First-principles data

* NiPt2Si3 (space group R3m, No. 160): r2SCAN meta-GGA calculated density 9.611 g/cc, nearest-neighbor distance averaged over all atoms 2.365 Å, cell parameter a 3.779 Å, unit-cell parameter c 22.35 Å, mean first-shell distance at the Si site 2.694 Å
* VNiO4 (space group P2/c, No. 13): r2SCAN meta-GGA cell parameter a 4.311 Å, b 5.374 Å, unit-cell parameter c 4.793 Å, calculated density 5.194 g/cc, nearest-neighbor distance averaged over all atoms 1.825 Å, angle β between the conventional lattice vectors a and c 90.90 °
* Al6Co6Ti (space group Immm, No. 71): PET-OMat-S (machine-learned potential) (remark: without LO-TO splitting) highest optical phonon frequency at Γ 412 1/cm
* Bi2Si2O7 (space group Fd-3m, No. 227): HSE06 hybrid DFT calculated bandgap 3.81 eV
* Y8S3 (space group R-3m): r2SCAN meta-GGA calculated density 4.420 g/cc, nearest-neighbor distance averaged over all atoms 3.048 Å, cell parameter a 3.779 Å, unit-cell parameter c 73.56 Å, ⟨d⟩ from the S site to its 6 NNs 2.740 Å
* TiAg3NaTe4 (space group P-43m, No. 215): SevenNet-l3i5 (machine-learned potential) lowest zone-center optical phonon frequency (negative if imaginary) 18.03 1/cm
* TeSe3O (space group P1), +4.5% uniaxial strain along [010], other dimensions held: r2SCAN meta-GGA (remark: doubtful: the cells may differ in a second way, such as a distortion that only some of them made, so their differences needn't come from the stated change) hole conductivity effective mass (directional harmonic mean) 1.258 m_0, axial stress under uniaxial loading (tensile positive) 0.683 GPa
* MoN (molybdenum mononitride) (space group Pnma, No. 62), ε_[001] = -1.6%, uniaxial: r2SCAN meta-GGA DOS within ~0.2 eV of E_F 0.371 states/eV per atom, E_strain 3.556 meV atom⁻¹, axial stress under uniaxial loading (tensile positive) -7.038 GPa
* RbKNaSb (space group P63mc): GGA-PBEsol formation energy -0.42 eV/atom
* Ta2O5 (ditantalum pentoxide) (space group P-1, No. 2), in the V2O5 lattice: r2SCAN+D3(BJ) (remark: doubtful) hole conductivity effective mass (directional harmonic mean) 1.990 m_0
* BaTiO3 (space group Amm2), +4.5% shear strain between [010] and [100]: DD-RSH-CAM calculated lowest direct bandgap 5.403 eV [experiment: unstrained BaTiO3 (tetragonal, P4mm): smallest direct gap = 3.13 eV (single crystal, 298 K, from k^2 extrapolation, optical absorption edge)]
* wurtzite indium monophosphide, [0001], [1-100] shear strain component = +2.25%: vdW-DF-cx electron effective mass 0.04 m_0 [experiment: InP (P63mc): electron mass = 0.078 m_e (nanostructure, along c, magneto-photoluminescence up to 29 T)]
* Ni2CaSrO4 (space group I4/mmm, No. 139): AM05 (remark: doubtful: it includes the strain energy of another functional's geometry) formation energy -1.82 eV/atom
* ZnMg2Se2Te (space group I-4m2, No. 119): GGA-PBEsol calculated bandgap 1.50 eV
* CS14 (space group R-3m, No. 166), at 8 GPa: PET-MAD-S 1.6+D3(BJ) (machine-learned potential) atomic volume 19.1 Å³/atom [experiment: CS14 (R-3m) at ambient pressure: volume = 25.30 Å³/atom (diffraction)]
* Na2IrF6 (disodium hexafluoroiridate) (space group P-31m, No. 162): GGA-PBEsol atomic volume 13.5 Å³/atom
* Au2SrBaS2Cl2 (space group P4mm, No. 99): TM (remark: doubtful) hole conductivity effective mass (directional harmonic mean) 3.774 m_0
* CsMnCl3 (caesium manganese chloride) (space group Pm-3m, No. 221), +3% equibiaxial strain in (001): HSE06 hybrid DFT maximum local spin moment 4.544 μB
* Mg2Cd3Te5 (space group R3m, No. 160), +2.4% biaxial strain parallel to (0001), zero out-of-plane strain: r2SCAN meta-GGA electron effective mass 0.13 m_0
* BaCaZrTiO6 (space group P4mm): r2SCAN meta-GGA calculated bandgap 2.02 eV
* CdSb2 (space group Pa-3, No. 205): DFT-LDA (remark: doubtful: it includes the strain energy of another functional's geometry) formation energy 0.18 eV/atom
* Ga2Al2ScN5 (space group I-4m2, No. 119): GGA-PBEsol atomic volume 11.5 Å³/atom
* In4Pt (space group Im-3m, No. 229): r2SCAN meta-GGA (remark: doubtful) DOS within ~0.2 eV of E_F 0.505 states/eV per atom
* ZnCdTe2 (space group Pna21, No. 33): mBJ electron effective mass 0.15 m_0
* Sn2TiO6 (space group P-31m, No. 162): DSH calculated lowest direct bandgap 5.118 eV
* Cd3Be2Te5 (space group Imm2): PET-OMat-S (machine-learned potential) B_0 42 GPa
* CrIr2Rh (space group P4/mmm): PET-OMat-S (machine-learned potential) B_0 279 GPa
* RhLiCs2F6 (space group P-3m1, No. 164), ε_[11-20] = -1%, uniaxial: GGA-PBEsol cell parameter a 6.174 Å, unit-cell parameter c 5.146 Å, calculated density 4.821 g/cc, nearest-neighbor distance averaged over all atoms 2.203 Å, min. Rh–1NN distance 1.980 Å, longest center-to-vertex distance in the Rh coordination polyhedron 1.981 Å
* Hg2Mg2Se3S (space group Pm, No. 6): r2SCAN+rVV10 calculated bandgap 0.96 eV
* CuBaTe2 (space group P4/nmm, No. 129), +1% equibiaxial strain in (001): r2SCAN meta-GGA calculated bandgap 0.00 eV
* α-Ti3Au (space group Pm-3m): BLYP atomic volume 17.5 Å³/atom [experiment: volume = 17.83 Å³/atom (diffraction)]
* ZrTiO4 (space group C2/m, No. 12), ε_[001] = -3%, uniaxial: r2SCAN meta-GGA cell parameter a 12.73 Å, b 3.887 Å, unit-cell parameter c 6.611 Å, calculated density 4.255 g/cc, nearest-neighbor distance averaged over all atoms 1.912 Å, min. Ti–1NN distance 1.818 Å [experiment: unstrained ZrTiO4 (orthorhombic, Pbcn): density = 5.15 g/cm³ (theoretical density from unit cell)]